ordered Sn0.125Ge0.75Si0.125 (space group P3m1), uniaxial strain ∥ [0001]: +1.5% / GFN1-xTB (tight binding) / atomic volume: 25.1 Å3/atom
GeScGaTe4 (space group I-4m2) / DFT-PBE / atomic volume: 29.1 Å3/atom
Cd3Ge (space group Fm-3m) / MACE-MPA-0 (machine-learned potential) / atomic volume: 22.6 Å3/atom
calcium nitride hydride (space group P-3m1) / DFT-PBE / atomic volume: 16.5 Å3/atom [observed: Ca2NH (Fd-3m): volume = 16.28 Å³/atom (293 K, diffraction)]